With PBEsol+D3(BJ), we obtain for GaAlS₃ (space group C2/m) a calculated band gap of 1.51 eV. With MACE-MPA-0+D3(BJ) (machine-learned potential), we obtain for LiNbO₃ (space group C2/m) (under biaxial strain of +1% in the (001) plane) an E(ε) − E(0) of 1.755 meV/atom and an average in-plane normal stress (+ tensile, − compressive) of 2.305 GPa. Calculations on ScP2S4I (space group P4/mmm) with r2SCAN meta-GGA yield a cell length a of 4.430 angstrom, a c-axis lattice parameter of 9.996 angstrom, a density of 3.064 g/cm^3 and an average nearest-neighbour interatomic distance of 2.422 angstrom. Calculations on Sn₄S₅Se₂Te (space group Cm) (under biaxial strain of +2.25% in the (001) plane) with r2SCAN meta-GGA yield a V/N of 26.9 Å3/atom. Calculations on Ga2InB3As6 (space group R3) (at 3 GPa) with DFT-LDA yield a density of states N(E) averaged over approximately E_F ± 0.4 eV of 0.206 states/eV per atom. Calculations on TiCo₂Ni (space group P4/mmm) (+1.6% (100) biaxial strain, out-of-plane dimension fixed) with DFT (PBEsol) yield a net magnetization of 0.43 Bohr magnetons per atom. Calculations on Sr₂ZrSnO₆ (space group Amm2) with MACE-MPA-0+D3(BJ) (machine-learned potential) yield a K_0 of 143 GPa. With DFT (PBE), we obtain for Na₂AgSn (space group P6₃/mmc) (remark: without LO-TO splitting) a highest-frequency Γ mode without LO–TO splitting of 159 cm-1. Calculations on Mg2GaVP4 (space group I-4) with r2SCAN meta-GGA yield a frequency of the lowest Γ-point optical mode (negative values denote imaginary frequencies) of 96.12 cm-1. With DFT (PBE), we obtain for KScO₂ (space group R3̄m) (+1.6% (0001) biaxial strain, out-of-plane dimension fixed) a frequency of the lowest Γ-point optical mode (negative values denote imaginary frequencies) of 112.8 cm-1. Calculations on LaTaO₄ (space group P2₁) with DFT-LDA yield a calculated band gap of 2.45 eV. Calculations on CdInS₂Br (space group C2/m) with DFT (PBE) yield a calculated minimum vertical band gap of 1.488 eV. Experiment gives SiO2 (P42/mnm) at ambient pressure a highest zone-centre phonon of 966.2 cm⁻¹ (Raman). With DFT (PBE), we obtain for SiO₂ (space group P6₃22) (at 6 gigapascals) (remark: without LO-TO splitting) a highest-frequency Γ mode without LO–TO splitting of 1294 cm-1. With r2SCAN+D3(BJ), we obtain for ZrSnSe₄ (space group C2/m) a minimum first-shell coordination distance d_min of Se of 2.685 angstrom and a maximum first-shell Se–neighbour separation r_max of 2.762 angstrom. Calculations on CsPbBrCl2 (space group P4/mmm) with DFT (PBE) yield a CBM effective mass of 0.23 m₀. In experiments on YFeO3 (Pnma), the longitudinal speed of sound is 6.9 km/s (single crystal) and the transverse speed of sound is 4.1 km/s (single crystal, 298 K). Calculations on YFeO₃ (space group Pm3̄m) with PET-OMat-S (machine-learned potential) yield a longitudinal wave velocity of the polycrystalline aggregate of 6.058 km/s, a shear sound speed (polycrystalline) of 3.880 km/s and a Debye temperature derived from elastic moduli of 560.9 K. With DFT (PBE), we obtain for K2NiAs2 (space group Cmcm) a net magnetization of 0.00 Bohr magnetons per atom. Calculations on ordered In₀.₈Ga₀.₂P (space group Cm) (+3% (010) biaxial strain, out-of-plane dimension fixed) with DFT-LDA (remark: doubtful: the gap is so narrow that the bands may be inverted) yield a CBM effective mass of 0.03 m₀. Calculations on GeSb₂S₄ (space group R3m) with DFT-LDA yield an enthalpy of formation of -0.45 eV per atom. Calculations on SnGeSi₂O₈ (space group Cmm2) (under biaxial strain of -2% in the (001) plane) with MACE-MPA-0 (machine-learned potential) yield an E(ε) − E(0) of 9.871 meV/atom and an average in-plane normal stress (+ tensile, − compressive) of -8.707 GPa. With HSE06@PBE, we obtain for ZnSn₃O₄ (space group P4mm) a calculated minimum vertical band gap of 2.300 eV. With DFT (PBE), we obtain for Ga2AlInSb4 (space group Pmm2) (+1.5% uniaxial strain along [010]) a maximum first-shell Ga–neighbour separation r_max of 2.735 angstrom and an average lateral strain of -0.379 %. Calculations on Hf₂Ta₃NbN₆ (space group P6̄m2) with SevenNet-l3i5 (machine-learned potential) (remark: without LO-TO splitting) yield a highest-frequency Γ mode without LO–TO splitting of 711 cm-1. Calculations on CdTaVO₆ (space group P1̄) (P1̄ chemical order, 33% hetero-pairs) with r2SCAN meta-GGA yield a calculated band gap of 2.84 eV.